[OFR2] SrMgC2O6 in R-3: enthalpy of formation = -2.2 eV per atom
[PBEsol] HfTi3CN in Amm2: atomic volume = 13 Å³ per atom
[LDA] GaAl2As3 in Immm: atomic volume = 18 Å³ per atom
[PET-OMat-S (machine-learned potential)] chalcopyrite ZnSiN2, +2% (110) biaxial strain, out-of-plane dimension fixed (remark: without LO-TO splitting): highest Γ-point phonon frequency = 819 cm^-1
[r2SCAN] K4Li4Te3Se in Pm: enthalpy of formation = -1.3 eV per atom
[HSE06] intermetallic TiCuAl in P4/nmm, same cell size and shape as VCuAl: calculated band gap = 0.0 eV
[HSEsol] zinc-blende GaN, pressure: 4 GPa: calculated band gap = 3.3 eV [experiment: GaN (zincblende, F-43m) at ambient pressure: band gap = 3.23 eV (direct, modulated photoreflectance)]
[HSE06+D3(BJ)] ScInS3 in Cmc21: calculated band gap = 2.6 eV
[DD-RSH-CAM] Mg3SSe2 in Immm: calculated direct band gap = 3.183 eV
[PBEsol] RbScTe2 in R-3m: θD from the mean sound velocity = 205.4 K
[GW (G₀W₀@r2SCAN)] LaSc2In2N5 (lanthanum scandium indium nitride) in C2/m: calculated direct band gap = 2.322 eV
[r2SCAN] SiGeO4 in P2/c: atomic volume = 8 Å³ per atom
[r2SCAN] intermetallic RhCu2Al3 in P-3m1: enthalpy of formation = -0.6 eV per atom
[r2SCAN] TaS in R-3m: electronic density of states near the Fermi level (within about 0.2 eV) = 0.856 states/eV per atom, ⟨vF⟩ = 5.283 10⁵ m/s
[rev-vdW-DF2] In4Al2P3Sb3 in P3m1: calculated band gap = 0.0 eV
[r2SCAN] Mg2GeS4 in I-42m: D_calc = 2.459 g/cc, average nearest-neighbor distance = 2.285 Å, a-axis lattice constant = 5.933 Å, c-axis lattice parameter = 9.572 Å, average Mg-site bond length (4 nearest neighbors) = 2.458 Å
[PBEsol] In3Al2P2As3 in R3m: CBM effective mass = 0.06 m₀
[optB88-vdW] TiPtSSe3 in P3m1: atomic volume = 22 Å³ per atom
[r2SCAN] KLaS2 in R-3m, -1.5% uniaxial strain along [1-100]: a-axis lattice constant = 4.247 Å, c-axis lattice parameter = 22.05 Å, D_calc = 3.469 g/cc, average nearest-neighbor distance = 2.986 Å, shortest bond length from S to its first coordination sphere = 2.901 Å, distance from sulfur to the furthest atom in its first coordination sphere = 3.260 Å [experiment: unstrained KLaS2 (R-3m): a = 4.265 Å (X-ray diffraction)]
[PBEsol] intermetallic Fe5Al2 in R-3m: net magnetic moment μ = 1.4 μB/atom
[SG4] intermetallic Ag5Pd in P-62m: electronic density of states near the Fermi level (within about 0.2 eV) = 0.291 states/eV per atom
[PBEsol] intermetallic CaLaZn3In in P3m1: min. optical phonon freq. at Γ (imag. as negative) = 49.31 cm^-1
[PBEsol] CdZn3W4Se16 (cadmium zinc tungsten selenide) in P2: average distance from the Se site to its first coordination shell = 2.512 Å
[HSE06] Pd4AuIn in P-1: electronic density of states near the Fermi level (within about 0.4 eV) = 0.323 states/eV per atom
[PET-OMat-S (machine-learned potential)] SrAg2GaGe (strontium silver gallium germanide) in Imm2 (remark: without LO-TO splitting): highest Γ-point phonon frequency = 179 cm^-1
[rVV10] Re2SSeTe2 in P3m1: atomic volume = 23 Å³ per atom
[WC] Na3F2Cl in P-3m1: second-order elastic constant C33 = 56.66 GPa, second-order elastic constant C44 = 23.50 GPa, Hill-averaged Poisson ratio = 0.246, isotropic aggregate VP = 4.897 km s⁻¹, S-wave velocity of the polycrystalline material = 2.844 km s⁻¹, θD from the mean sound velocity = 375.7 K
[r2SCANh] Ga2AlB3N2P4 in Cm, under biaxial strain of +1.5% in the (001) plane: calculated band gap = 1.0 eV
[PBEsol] intermetallic SrPd2Au in R-3m: enthalpy of formation = -0.5 eV per atom
[TM] Ge3Si2 in R-3m (remark: doubtful: it includes the strain energy of another functional's geometry): enthalpy of formation = 0.0 eV per atom
[vdW-DF3-opt2] Ga4In2N2SbAs3 in P1 (remark: doubtful: it includes the strain energy of another functional's geometry): Ga2InNSb2–Ga2InNAs2 mixing energy (Imm2 endmembers as reference) = 12.31 meV atom⁻¹
[r2SCAN] K5AuBr4 (potassium gold bromide) in C2/m: one-third of the trace of the high-frequency dielectric tensor = 2.688, directionally averaged long-wavelength refractive index = 1.640